First-principles data

Within AM05, T′-CuNd2O4 [I4/mmm] (remark: 4f moments left out) is found to have a net magnetic moment of 0.00 μB per atom.
Al2MnO4 spinel was studied in r2SCAN+rVV10 (remark: in its own antiferromagnetic order), where its net magnetic moment equals 0.00 μB per atom.
Within r2SCAN+D4, NiCO3 [R-3c] (remark: in its own antiferromagnetic order) is found to have a net magnetic moment of 0.00 μB per atom.
C14 HfMn2 [P63/mmc] was studied in revPBE+D3, where its net magnetic moment equals 0.36 μB per atom.
GdNi [Cmcm] was studied in r2SCANh, where its net magnetic moment equals 3.75 μB per atom. Experiment gives it a saturation moment per atom of 3.7 μB (bulk magnetization).
filled skutterudite CeFe4P12 [Im-3] was studied in r2SCAN+rVV10, where its net magnetic moment equals 0.00 μB per atom.
rutile-type F2Fe was studied in LAK (remark: in its own antiferromagnetic order), where its net magnetic moment equals 0.00 μB per atom. In experiments on F2Fe (amorphous), the saturation moment per atom is 1.3 μB (film, approximate; saturated at high field, below 21 K, magnetization).
CoS2 [Pa-3] was studied in HSEsol, where its net magnetic moment equals 0.33 μB per atom. Measurements on CoS2 (Pa-3) find a saturation moment per atom of 0.3 μB (cubic pyrite).
Within PBE+U, Mn4Nb2O9 [P-3c1] (remark: in its own antiferromagnetic order) is found to have a net magnetic moment of 0.00 μB per atom.
A-type Ce2O3 was studied in r2SCAN+rVV10 (remark: in its own antiferromagnetic order), where its net magnetic moment equals 0.00 μB per atom.
Within rVV10, HoIr [Pm-3m] (remark: 4f moments left out) is found to have a net magnetic moment of 0.00 μB per atom.
Within PBEsol, CsCl-type LuPd [Pm-3m] is found to have a net magnetic moment of 0.00 μB per atom.
rhombohedral F3Ti was studied in HSE06+D3, where its net magnetic moment equals 0.25 μB per atom.
perovskite CoF3K [Pm-3m] was studied in vdW-DF-cx (remark: in its own antiferromagnetic order), where its net magnetic moment equals 0.00 μB per atom.
SrMn2As2 [P-3m1] was studied in vdW-DF3-opt2 (remark: in its own antiferromagnetic order), where its net magnetic moment equals 0.00 μB per atom.
O4VYb [I41/amd] was studied in HSE06+D3 (remark: in its own antiferromagnetic order), where its net magnetic moment equals 0.00 μB per atom.
Within HSE06+D3, Na2OSb2Ti2 [I4/mmm] (remark: in its own antiferromagnetic order) is found to have a net magnetic moment of 0.00 μB per atom.
Within r2SCANh, MnIrSn [F-43m] (remark: in its own antiferromagnetic order) is found to have a net magnetic moment of 0.00 μB per atom.
Within LDA, B8Ce15N25 [R-3c] is found to have a net magnetic moment of 0.00 μB per atom.
Within r2SCANh, TiB [Pnma] is found to have a net magnetic moment of 0.00 μB per atom.
Mn5Si3-type Si3Ti5 was studied in HSE06, where its net magnetic moment equals 0.06 μB per atom.
Within B3LYP, Rh3Th [Pm-3m] is found to have a net magnetic moment of 0.00 μB per atom.
cubic NiS2 was studied in LDA, where its net magnetic moment equals 0.00 μB per atom.
FeGeH6O6 [P1] was studied in PBE+U, where its net magnetic moment equals 0.00 μB per atom.